DFT-PBEsol predicts that ZnV2O6 (zinc metavanadate) (space group C2) ((001) biaxial strain, ε = +0.75%) (remark: doubtful) has a direction-averaged hole mass mh (harmonic mean) of 2.507 m₀. DFT-r2SCAN predicts that ordered Sb0.5As1.5Ga (space group P3m1) has a volume per atom of 26.6 Å³ per atom. PET-OMAD-S (machine-learned potential) predicts that D019 YAl3 (space group P63/mmc) (-3.6% biaxial strain in the (0001) plane, other dimensions held) (remark: without LO-TO splitting) has an ω_max(Γ) of 330 cm-1. EAM (force field) gives Zr3Mg (space group Pm-3m) a volume per atom of 22.5 Å³ per atom. Measurements on AgI (wurtzite, P63mc) find a band gap of 2.8 eV (300 K). vdW-DF predicts that B2 silver monoiodide has a computed energy gap of 0.16 eV. DFT-PBE predicts that CuAu-I ordered In0.5Ga0.5As (space group P-4m2) has a D_calc of 5.209 g/cm³, an average nearest-neighbor distance of 2.555 Å, a unit-cell parameter a of 4.215 Å, a cell parameter along the c axis of 5.999 Å and an avg. NN distance at the As site (4 neighbors) of 2.589 Å. DFT-PBE gives CuNi (space group P4/nmm) a unit-cell parameter a of 2.525 Å, a cell parameter along the c axis of 7.152 Å, a D_calc of 8.906 g/cm³ and an average nearest-neighbor distance of 2.492 Å. PBE+D3(BJ) predicts that VCrS4 (space group P-6m2) ([11-20], [0001] shear strain component = +6.75%) has a density of states within about 0.2 eV of the Fermi energy of 0.369 states/eV per atom, a spin polarisation near the Fermi level of -22.63 %, a maximum local spin moment of 0.552 μ_B, an energy relative to the unstrained structure of 3.358 meV atom⁻¹ and a τ of 0.784 GPa. DFT-PBEsol predicts that Al3As2Sb (space group Imm2) has a unit-cell parameter a of 4.134 Å, a b lattice parameter of 12.39 Å, a cell parameter along the c axis of 5.835 Å, a D_calc of 3.918 g/cm³, an average nearest-neighbor distance of 2.492 Å and a minimum first-shell distance around As of 2.464 Å. As measured, PtFe3 (Pm-3m) has a volume of 12.97 Å³/atom (diffraction). DFT-PBEsol predicts that L12 PtFe3 (space group Pm-3m) has a volume per atom of 12.4 Å³ per atom. rev-vdW-DF2 gives WMoP2Cl2 (space group P-6m2) a unit-cell parameter a of 3.027 Å, a cell parameter along the c axis of 13.10 Å, a D_calc of 6.590 g/cm³ and an average nearest-neighbor distance of 2.508 Å. DFT-PBE gives Sc2Cr17C2 (space group C2/m) an E_form of 0.06 eV atom⁻¹. DFT-PBEsol gives Mo2W5Ta (space group Pm) ((010) biaxial strain, ε = +1%) a unit-cell parameter a of 2.770 Å, a b lattice parameter of 4.427 Å, a cell parameter along the c axis of 10.46 Å, a D_calc of 16.78 g/cm³, an average nearest-neighbor distance of 2.726 Å and a minimum first-shell distance around W of 2.720 Å. PBEsol+D3(BJ) gives ordered In0.5Ga0.5S (space group R3m) a direction-averaged hole mass mh (harmonic mean) of 0.269 m₀. DFT-PBEsol gives PtNi3GeSi3 (space group Pm) (-1% biaxial strain in the (010) plane) a density of states within about 0.2 eV of the Fermi energy of 0.299 states/eV per atom. PBE0 gives cubic perovskite lead titanium oxide (starting symmetry: Pmmm) (remark: doubtful: it includes the strain energy of another functional's geometry) a relative total energy (Pm-3m phase taken as zero) of -0.01 meV atom⁻¹. DFT-PBEsol gives a 2D sheet of MoNbS3Se (uniaxially strained by +1.5% along a shortest lattice vector) a density of states within about 0.2 eV of the Fermi energy of 0.455 states/eV per atom. RPBE gives InTaScC (space group P-6m2) (ordered, space group P-6m2, 0% unlike pairs) (remark: doubtful: it includes the strain energy of another functional's geometry) an E_form of -0.49 eV atom⁻¹. DFT-PBEsol predicts that Si2CGe (space group P-4m2) has a lowest Γ-point phonon frequency excluding acoustic modes (imaginary reported as negative) of 137.7 cm-1. HSE06@PBE gives AlGa5N6 (space group R3) a computed lowest direct bandgap of 3.598 eV. DFT-PBEsol predicts that Co3Ni2Cu3Al8 (space group Pmm2) (at 20 GPa) has a unit-cell parameter a of 2.780 Å, a b lattice parameter of 5.581 Å, a cell parameter along the c axis of 11.17 Å, a D_calc of 6.711 g/cm³, an average nearest-neighbor distance of 2.393 Å and a minimum first-shell distance around Ni of 2.382 Å. PET-OMat-S (machine-learned potential) predicts that ordered CdS0.5Te0.5 (space group P3m1) ((0001) biaxial strain, ε = +1%) has an energy relative to the unstrained structure of 1.344 meV atom⁻¹ and a mean in-plane stress (negative in compression) of 0.690 GPa. DFT (LDA) predicts that ZrPI (space group P3m1) has a lowest Γ-point phonon frequency excluding acoustic modes (imaginary reported as negative) of 98.86 cm-1. PET-OMAD-S (machine-learned potential) gives TaSiC2 (space group P3m1) (+1% biaxial strain in the (0001) plane) a volume per atom of 12.4 Å³ per atom.